First-principles data

A neutral vacant Mo site in α-molybdenum ditelluride (24-atom cell) was studied in rVV10, where its mean outward relaxation of the nearest neighbours around the defect equals -0.053 Å and its maximum change in position of a host atom equals 0.075 Å.

A sheet of 3R-molybdenum diselenide in R3m, No. 160 (1 layer) was studied in HSE06@PBE, where its calculated min. direct gap equals 2.171 eV. Experiment gives bulk MoSe2 (P63/mmc) a smallest direct gap of 1.47 eV (single crystal, optical absorption).